| formula | space group | system | theory | remark | result | observed |
|---|---|---|---|---|---|---|
| CaCoNiGe2 (1 0 0) | No. 119 | 5.9 Å slab | PET-OMat-S (machine-learned potential) | - | surface energy 1.20 J/m² | - |
| Hf4TaSSe9 | P1 | neutral Hf vacancy (site 2 of 4), 30-atom cell, from the pure elements | mBEEF | doubtful: it includes the strain energy of another functional's geometry | formation energy 5.20 eV | - |
| SrCaSi | No. 129 | - | optPBE-vdW | - | volume 31.3 Å³ per atom | SrCaSi (Pnma): volume = 30.63 Å³/atom (diffraction) |
| Th2NBiO | No. 119 | - | r²SCAN | - | lattice constant a 4.085 Å; lattice constant c 13.03 Å; density 10.74 g/cm³; mean distance to the nearest neighbour 2.608 Å; mean distance from O to its 4 nearest neighbours 2.375 Å | - |
| TiWCu | - | film with its surfaces parallel to the (100) planes, ca. 8 Å thick, in the ordered crystal's own setting, outermost Cu sites occupied by Pt | GGA-PBEsol | - | density of states within about 0.2 eV of the Fermi level 0.887 states/eV per atom | - |
| CrTi2MoN4 (11-20) | No. 156 | 5.6 Å slab | GGA-PBEsol | - | magnetic moment 0.10 μB per atom | - |
| ZrCuSn (11-20) | No. 187 | 8.8 Å slab | GGA-PBEsol | - | calculated band gap 0.00 eV | - |
| Cr2Ta2C3 (0 0 1) | No. 12 | 9.7 Å slab | PET-OMat-S (machine-learned potential) | - | surface energy 1.97 J/m² | - |
| GeS | - | aluminum at the germanium position in a sheet, 1 of 16 replaced | HSE06 | - | calculated widest gap near the Fermi level 1.657 eV; calculated gap between filled and empty levels 1.177 eV; net spin moment of the cell 1 μB; largest spin moment on one atom 0.215 μB | - |
| Mo2SeTe3 | P2/m | sheet, 4 layers | r²SCAN | - | ionization energy 5.00 eV | - |
| GeBi4Te7 | No. 164 | niobium at the bismuth position (site 2 of 2), 1 of 12 replaced | r²SCAN | - | net spin moment of the cell 2 μB; largest spin moment on one atom 1.604 μB | - |
| Pb2Ti3O8 | No. 12 | - | HSE06 | - | lattice constant a 12.79 Å; lattice constant b 5.976 Å; lattice constant c 5.130 Å; density 6.176 g/cm³; mean distance to the nearest neighbour 1.987 Å; β of the conventional cell 109.8 ° | - |